Computed values

Task: estimate the DFT-PBEsol result for rhombohedral Ba<sub>3</sub>O<sub>9</sub>Y<sub>4</sub> (R3).
Answer: atomic volume 16.7 Å3/atom

Task: estimate the DFT-HSE06 result for orthorhombic Ba<sub>2</sub>As<sub>2</sub>O<sub>7</sub> (barium pyroarsenate) (Imma).
Answer: atomic volume 12.9 Å3/atom

Task: estimate the PBEsol0 result for monoclinic FMgO<sub>4</sub>PSr (C2/c).
Answer: atomic volume 11.9 Å3/atom

Task: estimate the DFT-PBEsol result for orthorhombic Ga<sub>2</sub>GeN<sub>4</sub>Zn (Pmm2).
Answer: atomic volume 11.4 Å3/atom

Q: What does MACE-MPA-0+D3(BJ) (machine-learned potential) give for monoclinic LaMo<sub>2</sub>N<sub>6</sub>Y (Pm)?
A: The atomic volume is 15.6 Å3/atom.

Q: What does DFT-HSE06 give for Ba2Pb2As2O (I4/mmm)?
A: The atomic volume is 29.2 Å3/atom.

Task: estimate the DFT-PBEsol result for BiGaO3 (Cm).
Answer: atomic volume 12.9 Å3/atom

Q: What does PET-MAD-S 1.6 (machine-learned potential) give for In4As3Sb (Amm2)?
A: The atomic volume is 30.0 Å3/atom.

Task: estimate the AM05 result for tetragonal AlMoNbTa (P4mm).
Answer: atomic volume 16.5 Å3/atom

Q: What does DFT-r2SCAN give for tetragonal Hg<sub>2</sub>Mg<sub>3</sub>O<sub>5</sub> (I4/mmm)?
A: The atomic volume is 11.9 Å3/atom.

Q: What does DFT-PBEsol give for tetragonal Mg<sub>2</sub>SSe (P-4m2)?
A: The atomic volume is 24.3 Å3/atom.

Q: What does HSE12s+SOC give for hexagonal CuGaLu (P6<sub>3</sub>/mmc)?
A: The atomic volume is 18.7 Å3/atom.

Q: What does DFT-r2SCAN give for tetragonal Ba<sub>2</sub>FO<sub>3</sub>Y (P4/nmm)?
A: The atomic volume is 18.6 Å3/atom.

As measured, ZnTe (P63mc) has a volume of 27.59 Å³/atom (diffraction).
Task: estimate the DFT-HSE06 result for wurtzite ZnTe (P63mc).
Answer: atomic volume 29.0 Å3/atom

Task: estimate the MACE-MPA-0 (machine-learned potential) result for monoclinic CdHgSeTe (Pm) (+0.8% uniaxial strain parallel to [001]).
Answer: atomic volume 33.8 Å3/atom

In the lab, unstrained CdCu2S4Si (Pmn21) shows a volume of 19.24 Å³/atom (diffraction).
Task: estimate the DFT-r2SCAN result for wurtzite-stannite CdCu<sub>2</sub>S<sub>4</sub>Si (+0.75% uniaxial strain parallel to [010]).
Answer: atomic volume 19.2 Å3/atom